Computed values

When wurtzite AlN in P63mc is calculated with r²SCAN+rVV10, the closest approach in energy of the next band to the lowest conduction band in the vicinity of the CBM is 2.57 eV, the effective electron mass mn* in the direction of lowest mass is 0.31 mₑ, the heaviest principal electron mass is 0.32 mₑ, the magnitude of the exchange splitting of the conduction band edge is 0.00 eV, the CB to CB+1 separation ΔE at the CBM k-point is 2.65 eV and the minimum energy spacing between the highest and second-highest valence bands near the band edge is 0.13 eV.
When ZrTi2N in Cmmm is calculated with r²SCAN, Reuss's bound at 300 K, the BR (300 K, r2SCAN) is 143.9 GPa.
Experimentally, CoB (Pnma) has a volume of 7.86 Å³/atom (diffraction). We ran DFT-r2SCAN on CoB in Cmcm (spin-unpolarized) and found that its cell volume per atom is 7.6 Å³/atom.
We ran DFT-r2SCAN on the (110) surface of LiPdPt6 in Fm-3m and found that its surface formation energy is 1.91 J/m2.
When PbCuAs in P4/nmm is calculated with DFT-r2SCAN, the bulk modulus B0 is 52 GPa.
When Sr2SiTe2S2 in P21/m is calculated with DFT-HSE06, the calculated energy gap is 1.72 eV.
We ran DFT-r2SCAN on TaZr₅Si₄ in P4/m and found that its elongation of the equilibrium morphology is 1.04, its particle flatness (Wulff model) is 1, its weighted surface energy γ̄ (Wulff shape) is 2.124 J/m2, its 5 nm particle formation energy is -0.597 eV/atom and its sphericity of the Wulff shape is 0.96.
When YCrB₂O₆ in R3̄ is calculated with r²SCAN+U (remark: the magnetic order is undecided), the total magnetic moment per atom is 0.30 μ_B/atom.
We ran r²SCAN+rVV10 on In₃BiSe₂ in I4/mmm and found that its cell volume per atom is 26.8 Å³/atom.
When VCd2BiO6 (Cmc21) is measured, the band gap is 2.78 eV (powder, 295 K, diffuse reflectance). When VCd₂BiO₆ in Cmc2₁ is calculated with DFT-r2SCAN, the calculated lowest direct bandgap is 2.76 eV.
When a (105)-oriented surface of W₃Ta₂ in I4/mmm is calculated with DFT-r2SCAN, the electron work function is 4.82 eV.
We ran DFT-HSE06 on Cu₃K₃As₂ in R3̄m and found that its total magnetic moment per atom is 0.00 μ_B/atom.